Formula  Symmetry  Case  lab value  Method  Remark  Result
tetragonal RhNiTi4  P4/mmm  biaxially strained by -3% in the (001) plane  -  r2SCAN meta-GGA  doubtful: the average over energy may be far from the value at the Fermi level itself, and can even change the other way  density of electronic states g(E) within roughly 0.2 eV on either side of the Fermi level 0.660 states/eV per atom
BaSrMg2In6  C222  -1.5% biaxial strain in the (001) plane  -  HSE06 hybrid DFT  -  density of electronic states g(E) within roughly 0.2 eV on either side of the Fermi level 0.259 states/eV per atom; E_strain 3.610 meV/atom; ⟨σ_∥⟩ (tension positive) -1.398 GPa
Hf4TiAl3  Fmmm  -  -  TM  -  density of electronic states g(E) within roughly 0.2 eV on either side of the Fermi level 1.004 states/eV per atom
monoclinic Sn2Ni2SrBa  Cm  biaxially strained by -0.75% in the (001) plane  -  DFT-LDA  -  density of electronic states g(E) within roughly 0.2 eV on either side of the Fermi level 0.587 states/eV per atom
tetragonal PdFeCaSi2  I-4m2  -  -  OFR2  -  density of electronic states g(E) within roughly 0.2 eV on either side of the Fermi level 0.422 states/eV per atom
V7Mo  P4/mmm  -  -  MS0  -  density of electronic states g(E) within roughly 0.2 eV on either side of the Fermi level 1.567 states/eV per atom
monoclinic NiCo4Rh3  Pm  sheared by +6.75% between the [100] and [010] axes  -  r2SCAN meta-GGA  -  density of electronic states g(E) within roughly 0.2 eV on either side of the Fermi level 0.910 states/eV per atom; degree of spin polarisation around E_F -47.36 %; largest local magnetic moment (spin contribution) 2.099 μB
tetragonal Cu4Pd3Rh  I4/mmm  -  -  DFT (PBEsol)  -  density of electronic states g(E) within roughly 0.2 eV on either side of the Fermi level 1.528 states/eV per atom; Voigt–Reuss–Hill shear modulus 36.21 GPa; modulus of elasticity (Hill average) 102.2 GPa; c11 300.8 GPa; c12 85.55 GPa; c13 192.2 GPa
orthorhombic uranium digermanide  Cmmm  biaxially strained by +3% in the (100) plane  unstrained UGe2 (orthorhombic, Cmmm): ordered moment 1.5 μB (single crystal, for U)  DFT-LDA  -  density of electronic states g(E) within roughly 0.2 eV on either side of the Fermi level 1.892 states/eV per atom; degree of spin polarisation around E_F 60.02 %; largest local magnetic moment (spin contribution) 1.345 μB; E_strain 16.63 meV/atom; ⟨σ_∥⟩ (tension positive) 4.275 GPa
monoclinic NiCo5Ge4  Pm  -  -  DFT (PBEsol)  -  density of electronic states g(E) within roughly 0.2 eV on either side of the Fermi level 0.906 states/eV per atom; degree of spin polarisation around E_F -18.86 %; largest local magnetic moment (spin contribution) 0.882 μB
VPtSSe3  P3m1  -  -  r2SCAN meta-GGA  -  density of electronic states g(E) within roughly 0.2 eV on either side of the Fermi level 0.452 states/eV per atom; degree of spin polarisation around E_F 73.98 %; largest local magnetic moment (spin contribution) 1.524 μB
PdNiSi2  P4mm  -  -  DFT-LDA  -  density of electronic states g(E) within roughly 0.2 eV on either side of the Fermi level 0.287 states/eV per atom; mean magnitude of the group velocity on the Fermi surface 6.196 10⁵ m/s
orthorhombic Ni4Co  Immm  using the RuNi4 cell parameters  -  vdW-DF2  -  density of electronic states g(E) within roughly 0.2 eV on either side of the Fermi level 1.598 states/eV per atom; degree of spin polarisation around E_F -78.24 %; largest local magnetic moment (spin contribution) 1.782 μB
orthorhombic AlZr3N  Cmcm  biaxially strained by -0.8% in the (010) plane  -  HSE06 hybrid DFT  -  density of electronic states g(E) within roughly 0.2 eV on either side of the Fermi level 0.390 states/eV per atom; E_strain 2.065 meV/atom; ⟨σ_∥⟩ (tension positive) -2.407 GPa
monoclinic Ni3Ru4Ir  P2/m  -  -  DFT (PBEsol)  -  density of electronic states g(E) within roughly 0.2 eV on either side of the Fermi level 1.267 states/eV per atom; Voigt–Reuss–Hill shear modulus 160.2 GPa; modulus of elasticity (Hill average) 408.4 GPa; Poisson's ratio (Voigt–Reuss–Hill average) 0.275; longitudinal wave speed c_L in a polycrystal 6.340 km s⁻¹; S-wave velocity of the polycrystalline material 3.535 km s⁻¹
PdCo3GeSi3  R3  at 10 GPa  -  r2SCAN meta-GGA  -  density of electronic states g(E) within roughly 0.2 eV on either side of the Fermi level 0.408 states/eV per atom
Fe2Si  P-3m1  -1% biaxial strain in the (0001) plane  -  PBEsol+SOC  -  density of electronic states g(E) within roughly 0.2 eV on either side of the Fermi level 0.578 states/eV per atom; largest local magnetic moment (spin contribution) 2.505 μB; maximum absolute site-resolved orbital moment m_orb 0.044 μB
C15 Ni2Ca  -  -  -  LDA (VWN)  -  density of electronic states g(E) within roughly 0.2 eV on either side of the Fermi level 0.874 states/eV per atom
monoclinic ScBN2  C2/m  -  -  DFT (PBEsol)  -  density of electronic states g(E) within roughly 0.2 eV on either side of the Fermi level 0.122 states/eV per atom
tetragonal NiCu5  P4/mmm  -  -  TM  -  density of electronic states g(E) within roughly 0.2 eV on either side of the Fermi level 0.458 states/eV per atom
tetragonal InSrBa2O  P4/mmm  -  -  LAK  -  density of electronic states g(E) within roughly 0.2 eV on either side of the Fermi level 0.688 states/eV per atom
tetragonal Ru5Mo2Ti3  P4/mmm  -  -  OFR2  -  density of electronic states g(E) within roughly 0.2 eV on either side of the Fermi level 0.698 states/eV per atom
rhombohedral ZnHg2CdTe4  R3m  -  -  r2SCAN meta-GGA  -  density of electronic states g(E) within roughly 0.2 eV on either side of the Fermi level 0.470 states/eV per atom
cubic URb2Br6  Fm-3m  -  -  r2SCAN meta-GGA  doubtful  density of electronic states g(E) within roughly 0.2 eV on either side of the Fermi level 0.918 states/eV per atom; degree of spin polarisation around E_F 100 %
rhombohedral ReKBr6  R-3  -  -  r2SCAN meta-GGA  -  density of electronic states g(E) within roughly 0.2 eV on either side of the Fermi level 0.496 states/eV per atom; degree of spin polarisation around E_F 99.96 %; largest local magnetic moment (spin contribution) 1.792 μB
tetragonal Mn5TiGe2  P-4m2  under 12 GPa  -  PBEsol+SOC  -  density of electronic states g(E) within roughly 0.2 eV on either side of the Fermi level 1.141 states/eV per atom; largest local magnetic moment (spin contribution) 0.636 μB; maximum absolute site-resolved orbital moment m_orb 0.010 μB
tetragonal Sn2Rh  I4/mcm  biaxially strained by +2% in the (001) plane  -  DFT (PBEsol)  -  density of electronic states g(E) within roughly 0.2 eV on either side of the Fermi level 0.375 states/eV per atom; ⟨σ_∥⟩ (tension positive) 4.359 GPa
Sc3Co4Hg  R-3m  -  -  DFT (PBEsol)  -  density of electronic states g(E) within roughly 0.2 eV on either side of the Fermi level 0.577 states/eV per atom
tetragonal Al2CuCo  I4/mmm  under uniaxial strain of +2% in the [110] direction  -  r2SCAN meta-GGA  -  density of electronic states g(E) within roughly 0.2 eV on either side of the Fermi level 0.469 states/eV per atom; E_strain 1.857 meV/atom; uniaxial stress σ (positive in tension) 2.238 GPa
TaNbMn2Cr2  Imm2  on the lattice of TaNbV2Cr2  -  v2-sregTM  -  density of electronic states g(E) within roughly 0.2 eV on either side of the Fermi level 1.097 states/eV per atom; degree of spin polarisation around E_F 27.15 %; largest local magnetic moment (spin contribution) 1.629 μB
trigonal Cu2Au3  P-3m1  under uniaxial strain of +3.6% in the [11-20] direction  -  DFT (PBEsol)  -  density of electronic states g(E) within roughly 0.2 eV on either side of the Fermi level 0.308 states/eV per atom; uniaxial stress σ (positive in tension) 0.489 GPa
rhombohedral Re2SSeTe2  R3m  -  -  r2SCAN+rVV10  -  density of electronic states g(E) within roughly 0.2 eV on either side of the Fermi level 0.537 states/eV per atom; degree of spin polarisation around E_F 69.40 %; Voigt–Reuss–Hill shear modulus 19.33 GPa; modulus of elasticity (Hill average) 51.11 GPa; c11 100.8 GPa; c12 58.80 GPa